First-principles data

Compound	Symmetry	Case	Theory	Remark	Result	measured
Mn₃N₂ (manganese nitride)	I4/mmm	+3% uniaxial strain along [001], other dimensions held	r²SCAN	not the ground state	density of states within about 0.2 eV of the Fermi energy 0.423 states/eV per atom; spin polarisation near the Fermi level -12.78 %; maximum local spin moment 3.247 Bohr magnetons	unstrained Mn3N2 (I4/mmm): ordered moment = 3.4 μB (for Mn, 11 K, neutron powder diffraction)
NiAs-type BaO	-	at 12 GPa	GLLB-SC	-	average electron effective mass 0.49 m_0	BaO (phase not stated) at ambient pressure: electron mass = 0.59 m_e (600 K, Hall mobility)
LiMgPdSn-type CrFeCoGe	-	-1.6% biaxial strain in the (001) plane	HSE12s	-	calculated bandgap energy 0.00 eV	-
Hf-Fe-Ir compound Hf₂FeIr₃	Cmmm	-	PBEsol	-	density of states within about 0.2 eV of the Fermi energy 0.761 states/eV per atom; spin polarisation near the Fermi level -38.35 %; G_VRH 93.35 GPa; VRH Young's modulus 246.9 GPa; maximum local spin moment 2.110 Bohr magnetons; isotropic Poisson ratio (VRH) 0.323	-
Ir-Ag-Cu compound Ir₃AgCu₂	P3m1	+1% biaxial strain in the (10-10) plane	r²SCAN	-	cell volume per atom 14.2 Å³/atom	-
Pt₅ZnSi (platinum zinc silicide)	P4/mmm	-	HISS+SOC	-	calculated bandgap energy 0.00 eV	-
V3W	Immm	-	PET-OMat-S (machine-learned potential)	-	cell volume per atom 14.1 Å³/atom	-
D88 Mn₅Ge₃	-	-2.4% biaxial strain in the (0001) plane	r²SCAN	-	magnetization M 1.80 μB/atom	unstrained Mn5Ge3 (hexagonal Mn5Si3 (D8_8) type, P63/mcm): saturation moment per atom = 1.56 μB (earlier measurement)
SrPdBr6	R-3m	-	PET-MAD-S 1.6 (machine-learned potential)	-	elastic constant C44 18.52 GPa; isotropic Poisson ratio (VRH) 0.084; polycrystalline longitudinal sound velocity 2.251 km s⁻¹; vt (polycrystal) 1.518 km s⁻¹; Debye temperature from elastic constants 153.6 K	-
YInRu2O7	Imma	-	HSE06	not the ground state	maximum local spin moment 1.393 Bohr magnetons	-
Ni	Pm-3n	-	r²SCAN	-	density of states within about 0.2 eV of the Fermi energy 1.955 states/eV per atom; spin polarisation near the Fermi level -85.87 %; maximum local spin moment 0.759 Bohr magnetons	Ni (Fm-3m): ordered moment = 0.6 μB (for Ni, reduced to saturation at 0 K)
Cr-Al compound Cr₄Al₃	I4/mmm	+1.6% biaxial strain in the (001) plane	r²SCAN	doubtful	calculated bandgap energy 0.00 eV	-
AlB₄N₅	I-4	-	TASK	-	calculated bandgap energy 5.05 eV	-
NaBaTiBiO6	F-43m	+1% biaxial strain in the (001) plane, other dimensions held	PBEsol	-	strain energy Es 2.645 meV per atom; ⟨σ∥⟩ (tension positive) 3.488 GPa	-
HfPd₆Ge₆ (hafnium palladium germanide)	P6/mmm	-	PBEsol	-	frequency of the lowest Γ-point optical mode (negative values denote imaginary frequencies) -91.17 cm^-1	-
AlB2-type TaB₂	P6/mmm	-	MS1	-	cell volume per atom 9.1 Å³/atom	volume = 8.81 Å³/atom (diffraction)
Ce₂O₂S	P-3m1	-	PBEsol	-	length of lattice vector a 3.907 Å; unit-cell parameter c 6.684 Å; mass density 6.471 g/cc; ⟨dNN⟩ 2.454 Å; shortest center-to-vertex distance in the S coordination polyhedron 2.925 Å; distance from S to its farthest first-shell neighbor 2.925 Å	a = 4.001, c = 6.888 Å (trigonal oxysulphide, 0.072 K, neutron powder diffraction), density = 5990 kg/m³, or 5.99 g/cm³
In₂Se₃ (indium selenide)	R-3m	at 2 GPa	r²SCAN	-	cell volume per atom 24.0 Å³/atom	In2Se3 (R-3m) at ambient pressure: volume = 27.85 Å³/atom (diffraction)
ScAuTe₂ (scandium gold telluride)	R-3m	-	HISS	doubtful	calculated minimum direct band gap 1.458 eV	-
RbMg4PAs2	P4/mmm	-	PBEsol	-	heat of formation -0.63 eV per atom	-
Ca2PdCuP2	P-6m2	+1% biaxial strain in the (0001) plane	r²SCAN	-	length of lattice vector a 4.075 Å; unit-cell parameter c 8.134 Å; mass density 4.430 g/cc; ⟨dNN⟩ 2.602 Å; shortest center-to-vertex distance in the P coordination polyhedron 2.353 Å; distance from P to its farthest first-shell neighbor 2.353 Å	-
Ta-Co-Al compound TaCo₂Al₃	P4/mmm	-	r²SCAN	-	mass density 8.110 g/cc; ⟨dNN⟩ 2.509 Å; length of lattice vector a 2.832 Å; unit-cell parameter c 9.698 Å; average distance from the Ta site to its 12 nearest neighbors 2.845 Å	-
U-Pt-Sn compound U₂Pt₂Sn	P4/mbm	-	HSE06	doubtful: it includes the strain energy of another functional's geometry	heat of formation -1.11 eV per atom	-
2H-TaSe₂	P6₃/mmc	-1.2% uniaxial strain along [1-100]	r²SCAN+D3(BJ)	-	density of states within about 0.2 eV of the Fermi energy 0.774 states/eV per atom; strain energy Es 1.453 meV per atom; applied uniaxial stress (σ > 0 for tension) -1.770 GPa	-
Cu₃TeO₃F₃	R3	-	r²SCAN+rVV10	-	heat of formation -1.21 eV per atom	-
Ca2Cu3AlSn4	P-4m2	-	PBEsol	-	cell volume per atom 21.1 Å³/atom	-
Ag2ZnSnS2Te2	Ama2	-	PBEsol	-	cell volume per atom 26.5 Å³/atom	-
KCrF2Cl2	P4/mmm	-	PBEsol	not the ground state	maximum local spin moment 2.348 Bohr magnetons	-
TlVF8	Amm2	-	G0W0+BSE	-	binding energy of the lowest Q = 0 exciton 2.435 eV; optical gap (lowest bright exciton) 3.642 eV; photon energy at which the absorption coefficient reaches 10 μm⁻¹ 3.549 eV	-
Nb-Co-Al compound NbCo₂Al₅	I4/mmm	-	vdW-DF2	-	density of states within about 0.2 eV of the Fermi energy 0.175 states/eV per atom	-
Pd₅P (palladium phosphide)	C2/m	-	PBEsol	-	density of states within about 0.4 eV of the Fermi energy 0.640 states/eV per atom	-
GeSnTe2	P4/mmm	+4.5% shear strain between [001] and [110]	r²SCAN	-	⟨dNN⟩ 3.091 Å; shortest center-to-vertex distance in the Te coordination polyhedron 3.091 Å; distance from Te to its farthest first-shell neighbor 3.092 Å	-